{"formula": "rhombohedral zirconium molybdenum nitride Zr4MoN5", "sg": "R-3m, #166", "xc": "MACE-MPA-0 (machine-learned potential)", "E_f [eV atom⁻¹]": -1.42}
{"formula": "tetragonal Na2La2Si3O10", "sg": "I4/mmm, #139", "xc": "PBE+D3(BJ)", "calculated VBM–CBM gap [eV]": 2.65}
{"formula": "hexagonal ordered W0.5Mo0.5Se2", "sg": "P-6m2, #187", "case": "+1.6% (0001) biaxial strain", "xc": "DFT-LDA", "calculated lowest direct band-gap energy E_dir [eV]": 1.227, "experiment": "unstrained W0.5Mo0.5Se2 (alloy, P63/mmc): smallest direct gap 1.56 eV (optical absorption at room temperature)"}
{"formula": "monoclinic vanadium tantalum niobium selenide V2TaNbSe8", "sg": "C2/m, #12", "xc": "SevenNet-0 (machine-learned potential)", "E_f [eV atom⁻¹]": -0.58}
{"formula": "monoclinic GeSiN2O", "sg": "Cm, #8", "case": "-3% [010] uniaxial strain", "xc": "DFT (PBE)", "calculated lowest direct band-gap energy E_dir [eV]": 3.448}
{"formula": "La2Ti2O7 pyrochlore", "xc": "DFT (PBEsol)", "volume [Å^3/atom]": 12.7, "experiment": "La2Ti2O7 (P21): volume 12.65 Å³/atom (diffraction)"}
{"formula": "trigonal intermetallic AgCoNiAl3", "sg": "P3m1, #156", "xc": "PET-OMat-S (machine-learned potential)", "C44 [GPa]": 48.46, "Poisson's ratio (Voigt–Reuss–Hill average)": 0.336, "aggregate compressional wave velocity VP [km s⁻¹]": 5.588, "aggregate shear-wave velocity VS [km s⁻¹]": 2.774, "Debye temperature from elastic constants [K]": 390.8}
{"formula": "tetragonal HgBa2Ca2Mn3O8", "sg": "P4/mmm, #123", "case": "cell parameters taken from HgBa2Ca2Cu3O8", "xc": "DFT (PBEsol)", "average DOS within approximately ±0.4 eV of the Fermi level [states/eV per atom]": 0.291, "electron spin polarization in an energy window around EF [%]": 24.39, "highest spin moment of any atom [μB]": 3.188}
{"formula": "fluorite-type Al2Cu", "sg": "Fm-3m", "case": "+3% biaxial strain in the (001) plane", "xc": "SCAN", "average DOS within approximately ±0.2 eV of the Fermi level [states/eV per atom]": 0.281, "average vF [10⁵ m/s]": 11.40}
{"formula": "hexagonal BaZrSe3", "case": "under 3 GPa", "xc": "DFT (PBE)", "relative volume variation [%]": -7.275}
{"formula": "rhombohedral AlB3N4", "sg": "R3m, #160", "case": "under 3 GPa", "xc": "DFT (PBE)", "lowest zone-centre optic mode frequency (negative when imaginary) [1/cm]": 200.3, "⟨ε∞⟩": 4.817}
{"formula": "hexagonal lutetium aluminum oxide LuAlO3", "sg": "P6_3/mmc, #194", "xc": "r2SCAN meta-GGA", "a [Å]": 3.376, "unit cell dimension c [Å]": 11.49, "calculated density [g/cc]": 7.319, "avg. NN distance rNN [Å]": 1.925, "shortest Al–neighbor distance in the first coordination shell [Å]": 1.820, "longest center-to-vertex distance in the Al coordination polyhedron [Å]": 1.949, "experiment": "a = 3.614, c = 10.5 Å; LuAlO3 (perovskite, Pnma): density 8.34 g/cm³ (single crystal)"}
{"formula": "Sr2CdFeO4", "sg": "I4/mmm", "case": "-1.6% biaxial strain in the (100) plane", "xc": "PET-OMat-S (machine-learned potential)", "volume [Å^3/atom]": 14.6}
{"formula": "tetragonal niobium titanium nitride NbTiN2", "sg": "P4/mmm, #123", "case": "cell parameters taken from HfTiN2", "xc": "DFT (PBEsol)", "Debye temperature from elastic constants [K]": 715.8}
{"formula": "orthorhombic hafnium tantalum niobium carbide HfTa2NbC4", "sg": "Cmmm, #65", "case": "+1.5% [100] uniaxial strain", "xc": "DFT (PBE)", "a [Å]": 6.485, "lattice constant b [Å]": 9.014, "unit cell dimension c [Å]": 3.175, "calculated density [g/cc]": 12.19, "avg. NN distance rNN [Å]": 2.249, "shortest Hf–neighbor distance in the first coordination shell [Å]": 2.269}
{"formula": "alpha-Ti", "case": "+2.4% (0001) biaxial strain", "xc": "DFT (PBE)", "volume [Å^3/atom]": 17.8, "experiment": "unstrained Ti (P63/mmc): volume 17.66 Å³/atom (diffraction)"}
{"formula": "trigonal In3PAsSb", "sg": "P3m1, #156", "xc": "DFT (PBE)", "remark": "doubtful", "shear modulus (VRH average) [GPa]": 20.86, "Young's modulus (Voigt–Reuss–Hill average) [GPa]": 54.39, "C11 [GPa]": 75.18, "C12 [GPa]": 36.41, "C13 [GPa]": 25.39, "C33 [GPa]": 90.75}
{"formula": "MnFeNiO4", "sg": "Imma", "xc": "PBE+U", "volume [Å^3/atom]": 10.8}
{"formula": "rhombohedral Fe3TeO6", "sg": "R3, #146", "xc": "PET-OMat-S (machine-learned potential)", "remark": "without LO-TO splitting", "highest Γ-point phonon frequency [1/cm]": 608}
{"formula": "tetragonal intermetallic Co3Pt2Ni3", "sg": "P4mm, #99", "xc": "WC", "magnetic moment [Bohr magnetons per atom]": 1.00}
{"formula": "HfZr2O6", "sg": "P-3m1", "case": "at 8 GPa", "xc": "DFT (PBEsol)", "conduction-band effective mass [mₑ]": 0.79}
{"formula": "trigonal Ag3Bi2AsSe6", "sg": "P-3m1, #164", "xc": "PET-MAD-S 1.6 (machine-learned potential)", "volume [Å^3/atom]": 23.7}
{"formula": "hexagonal InGaSeTe", "sg": "P-6m2, #187", "xc": "PBE+D3(BJ)", "shear modulus (VRH average) [GPa]": 15.44, "Young's modulus (Voigt–Reuss–Hill average) [GPa]": 38.87, "C11 [GPa]": 67.60, "C12 [GPa]": 19.62, "C13 [GPa]": 10.86}
{"formula": "rhombohedral intermetallic Cu2Al3", "sg": "R-3m, #166", "xc": "PET-OMat-S (machine-learned potential)", "E_f [eV atom⁻¹]": -0.11}